First-principles data

Within PBEsol, ScGaAl2N4 (Pm, no. 6) is found to have a calculated bandgap energy of 2.8 eV.

Within PW91, a sheet of TlBr (+3.2% biaxial strain in its plane) is found to have a calculated bandgap energy of 3.1 eV.

Within PBEsol, Bi2ScAlO6 (P4/mmm) (at 10 GPa) is found to have a calculated bandgap energy of 1.1 eV.

Within WC, Ba5Bi3 (P63/mcm, no. 193) (+1% uniaxial strain along [1-100]) is found to have a calculated bandgap energy of 0.0 eV.

Mo3ReS8 (Imm2, no. 44) (-1.5% biaxial strain in the (010) plane, other dimensions held) was studied in GFN1-xTB (tight binding) (remark: doubtful: it relaxed to a cell whose proportions differ from the given one's by over 8%), where its calculated bandgap energy equals 0.0 eV.

SrIrCd4 (Pmma, no. 51) (-1.5% biaxial strain in the (001) plane) was studied in optB88-vdW, where its calculated bandgap energy equals 0.0 eV.

Within AM05+U, TiBiSc2O6 (R32, no. 155) (at 2 GPa) is found to have a calculated bandgap energy of 0.0 eV.

Within HSE06@PBE, CdZnSSe (Pmm2, no. 25) (+2.25% biaxial strain in the (100) plane, other dimensions held) is found to have a calculated bandgap energy of 1.7 eV. When Cd0.5Zn0.5S0.5Se0.5 (wurtzite, P63mc) is measured, the band gap is 2.43 eV (film, 300 K, optical transmission).